With PBEsol, we obtain for HfZr3N4 [Pm-3m] a bulk elastic modulus of 276 GPa. With AM05, we obtain for cubic Cu1 Y1 [Pm-3m] an average volume per atom of 19.7 Å³ per atom. With MS2, we obtain for tetragonal B1 In1 N2 [P-4m2] (biaxially strained by -0.5% in the (001) plane) a calculated Eg^dir of 0.966 eV. With PBEsol, we obtain for hcp magnesium a N(E) within ~0.2 eV of EF of 0.428 states/eV per atom, a G_VRH of 20.06 GPa, an aggregate Young's modulus Y (VRH) of 51.05 GPa, a stiffness matrix element C11 of 64.60 GPa, a stiffness matrix element C12 of 26.07 GPa and a stiffness matrix element C13 of 21.42 GPa. When it is measured, the shear modulus is 17.2 GPa (293 K), the Young's modulus is 44.7 GPa (hexagonal, 298 K), the C11 is 59.7 GPa (hexagonal, single crystal, 293 K, ultrasonic), the C12 is 26.2 GPa (hcp, single crystal, 298 K) and the C13 is 21.8 GPa (hexagonal, single crystal, 298 K). With PBEsol, we obtain for tetragonal PTO [P4mm] an average volume per atom of 12.7 Å³ per atom. In experiments on it, the volume is 12.68 Å³/atom (298 K, diffraction). With LDA, we obtain for Ti3CdC [Pm-3m] a N(E) within ~0.2 eV of EF of 0.706 states/eV per atom, a G_VRH of 113.2 GPa, an aggregate Young's modulus Y (VRH) of 278.3 GPa, a stiffness matrix element C11 of 362.2 GPa, a stiffness matrix element C12 of 75.59 GPa and a stiffness matrix element C44 of 96.66 GPa. Calculations on cubic Hf1 N4 Ti3 [Pm-3m] with revPBE yield a N(E) within ~0.4 eV of EF of 0.408 states/eV per atom. With PBEsol, we obtain for cesium silver bismuth chloride double perovskite [Fm-3m] (remark: without LO-TO splitting) an ω_max(Γ) of 274 cm⁻¹. Measurements on it find a highest zone-centre phonon of 280 cm⁻¹ (single crystal, Raman spectroscopy at 532 nm). Calculations on cubic Cd1 Cs1 H3 [Pm-3m] with PBEsol yield a νH of 0.226, a polycrystalline longitudinal sound velocity of 3.744 km/s, an isotropic aggregate VS of 2.228 km/s and a Debye temperature ΘD from the average sound velocity of 296.7 K. With PBEsol, we obtain for cubic rhenium trioxide (uniaxial [110] strain of -2.25%) an average volume per atom of 13.1 Å³ per atom. In experiments on unstrained ReO3 (Pm-3m), the volume is 13.02 Å³/atom (diffraction). Calculations on γ-molybdenum monocarbide with PBE yield a N(E) within ~0.2 eV of EF of 0.219 states/eV per atom and an average Fermi velocity of 5.463 10⁵ m/s. With PBEsol on HSE06 bands + SOC, we obtain for tetragonal Hg1 Mg1 S2 [P-4m2] (biaxially strained by -1% in the (001) plane) a one-third of the trace of the electron mobility tensor at room temperature of 200.3 cm²/Vs, an electron mobility at room temperature averaged over directions in the strained plane of 196.5 cm²/Vs and an electron mobility μe normal to the strain plane at room temperature of 207.8 cm²/Vs. With PBEsol, we obtain for zinc-blende gallium phosphide (under an applied pressure of 1 GPa) a calculated Eg^dir of 1.891 eV. As measured, GaP (F-43m) at ambient pressure has a smallest direct gap of 2.77 eV (298 K, spectroscopic ellipsometry). Calculations on zircon-type YAsO4 [I41/amd] with PET-OMAD-S (machine-learned potential) yield a G_VRH of 56.69 GPa, an aggregate Young's modulus Y (VRH) of 148.9 GPa, a stiffness matrix element C11 of 232.2 GPa, a stiffness matrix element C12 of 44.11 GPa, a stiffness matrix element C13 of 90.85 GPa and a stiffness matrix element C33 of 307.7 GPa. Calculations on cubic Ba1 Pb3 Se4 [Pm-3m] with HSE06 yield a calculated E_gap of 1.06 eV. Calculations on BN [F-43m] (+3% uniaxial strain along [110]) with PBEsol yield a strain energy of 13.78 meV atom⁻¹ and an applied uniaxial stress (σ > 0 for tension) of 24.58 GPa. With PBE, we obtain for tetragonal Pt1 Rh1 [P4/mmm] an average volume per atom of 14.9 Å³ per atom. Calculations on ScAlN2 [R-3m] (+1.6% biaxial strain in the (0001) plane) with PBEsol yield a length of lattice vector a of 3.082 Å, a c lattice constant of 14.61 Å, a density ρ of 4.144 g/cm³, a mean NN distance of 2.132 Å, a d_min(Sc–first shell) of 2.208 Å and a d_max from Sc to its first coordination shell of 2.208 Å. With HSE06@PBE, we obtain for zinc-blende beryllium sulfide a calculated E_gap of 4.05 eV. Experimentally, it has a band gap of 5.5 eV. Calculations on cubic aluminum antimonide (AlSb) [F-43m] (biaxially strained by +1.5% in the (110) plane) with PBEsol on HSE06 bands + SOC yield a one-third of the trace of the electron mobility tensor at room temperature of 298.8 cm²/Vs, an electron mobility at room temperature averaged over directions in the strained plane of 336.6 cm²/Vs, an electron mobility μe normal to the strain plane at room temperature of 223.3 cm²/Vs, a directionally averaged hole mobility at room temperature of 868.7 cm²/Vs, an average hole drift mobility in the plane of strain at room temperature of 488.5 cm²/Vs and a hole mobility μ⊥ at room temperature (perpendicular to the strain plane) of 1629 cm²/Vs. In the lab, unstrained AlSb (ZnS type, F-43m) shows an electron mobility of 200 cm²/(V s) and a hole mobility of 420 cm²/(V s). Calculations on 2H-YCuO2 [P63/mmc] with PBEsol yield a stiffness matrix element C33 of 287.2 GPa, a stiffness matrix element C44 of 13.37 GPa and a νH of 0.374. With PBEsol, we obtain for NbAl2Ir [P4/mmm] a Debye temperature ΘD from the average sound velocity of 383.0 K. With PBE, we obtain for L10 AuCu [P4/mmm] a formation enthalpy of -0.06 eV/atom. In experiments on it, the formation enthalpy is -18 kJ/mol (at 320 K, by liquid tin solution calorimetry). With PBEsol, we obtain for IrCuAl [F-43m] a N(E) within ~0.2 eV of EF of 0.461 states/eV per atom, an average Fermi velocity of 4.845 10⁵ m/s, a G_VRH of 8.73 GPa, an aggregate Young's modulus Y (VRH) of 25.77 GPa, a stiffness matrix element C11 of 187.2 GPa and a stiffness matrix element C12 of 166.0 GPa.